First-principles data

* SrNb2Se6 in C2/m: r2SCAN meta-GGA (remark: doubtful) static dielectric constant 25.2
* RbMgRhCl6 in No. 149: r²SCAN+D3(BJ) static dielectric constant 5.0
* SrBiAsO6 in P312: r²SCAN+D3(BJ) static dielectric constant 10.9
* LiAgSc2S4 in No. 82: r2SCAN meta-GGA static dielectric constant 8.0
* AlGaSeS in No. 6: BLYP+D3(BJ) static dielectric constant 9.1
* LaPbSbO6 in No. 149: r2SCAN meta-GGA static dielectric constant 15.1
* Rb2CaMgBi2 in No. 115: SOGGA (remark: doubtful) static dielectric constant 13.6
* SrPbSeO6 in No. 149: r2SCAN meta-GGA static dielectric constant 12.1
* LiAlSe2 in No. 122: GGA-PBEsol static dielectric constant 7.5
* NaAg3ZrSe4 in No. 215, (111) biaxial strain, ε = +2%: r2SCAN meta-GGA static dielectric constant 7.1
* Ca2CdAsSb in No. 36, in the Ca2MgAsSb lattice: r2SCAN meta-GGA (remark: doubtful) static dielectric constant 16.7
* Li3Cl2At in No. 44, biaxially strained by +2.4% in the (001) plane, cell otherwise fixed: GGA-PBEsol static dielectric constant 6.1
* akimotoite (MgSiO3) in No. 148, +1.5% uniaxial strain parallel to [1-100]: r2SCAN meta-GGA static dielectric constant 9.5; vs expt.: unstrained MgSiO3 (enstatite, Pbca): static permittivity = 8.23
* GaTaO4 in Cmmm: SG4 static dielectric constant 39.6
* SrCa3S4 in No. 166: GGA-PBEsol static dielectric constant 11.7
* BeZn3Te4 in No. 215: BLYP+D3(BJ)-ATM static dielectric constant 10.6
* Ba2LaNbO6 in No. 12, +2% uniaxial strain parallel to [010]: GGA-PBEsol static dielectric constant 63.5; vs expt.: unstrained Ba2LaNbO6 (C2/m): static permittivity = 45 (Hakki-Coleman resonator)
* Ca2MgSe3 in No. 71: GGA-PBEsol static dielectric constant 17.7
* CsK4H5 in No. 12: r2SCAN meta-GGA static dielectric constant 8.5
* NaLa2TaO6 in P21/c, -0.8% biaxial strain in the (010) plane: GGA-PBEsol static dielectric constant 27.0
* LiNbOsSn in No. 216: GGA-PBEsol static dielectric constant 45.1
* SrSc2O4 in No. 63: GGA-PBEsol static dielectric constant 22.3
* Zn3S2Te in Imm2: GGA-PBEsol (remark: doubtful) static dielectric constant 10.3
* Ge2TeS2 in No. 9: r2SCAN meta-GGA static dielectric constant 8.1